* HgCd₂PbSe₄ (Fmm2): PBEsol calculated electronic band gap 1.15 eV
* Nb₂GaScO₈ (P-1), +4.5% isotropic strain within the (010) plane: r²SCAN mh* (harmonic average over directions) 1.872 mₑ, elastic strain energy 46.26 meV/atom, average in-plane stress (tensile positive) 14.52 GPa
* Sn₂Ca₃BaSb₄ (C2), under an applied pressure of 1 GPa: r²SCAN calculated electronic band gap 0.00 eV
* Ga₆Hf₁₀N (P-31m), +0.75% shear deformation between [11-20] and [1-100]: PBEsol density of states within about 0.4 eV of the Fermi energy 0.677 states/eV per atom, elastic strain energy 0.211 meV/atom, shear stress component 0.534 GPa
* Mg4NiPtS8 (C2/m), -0.8% uniaxial strain along [100]: PBEsol V/N 19.0 A^3/atom
* ScPd2Al3 (P6/mmm): PET-OMat-S (machine-learned potential) min. optical phonon freq. at Γ (imag. as negative) -70.57 1/cm
* Sr2FeNbO6 (C2/m), +1.2% uniaxial strain along [010]: MS-PBEl (remark: not the ground state) net spin moment 0.10 μB/atom
* Cs₆OTe₂ (P-3m1), under an applied pressure of 0.5 GPa: PBEsol strong optical absorption onset E_onset at 10 μm⁻¹ 2.489 eV, 589 nm reflectivity 20.99 %, n at 589 nm 2.690, extinction coefficient at 589 nm 0.058, n at 193 nm 1.490, extinction coefficient at 193 nm 1.043
* B₃Al₅As₃Bi₅ (R3m): SOGGA (remark: doubtful: it includes the strain energy of another functional's geometry) formation energy 0.39 eV/atom
* In2SnSe (Amm2): BEEF-vdW (remark: doubtful: it includes the strain energy of another functional's geometry) E − E(I-42d ordering) 33.11 meV/atom
* BiUTe (P4/nmm): PBEsol+SOC net spin moment 0.74 μB/atom [observed: saturation moment per atom = 0.7333 μB (single crystal, along c, 2 K, VSM magnetisation against field)]
* Y₃C₂ (R-3m), +0.8% isotropic strain within the (11-20) plane: r²SCAN density of states within about 0.2 eV of the Fermi energy 0.258 states/eV per atom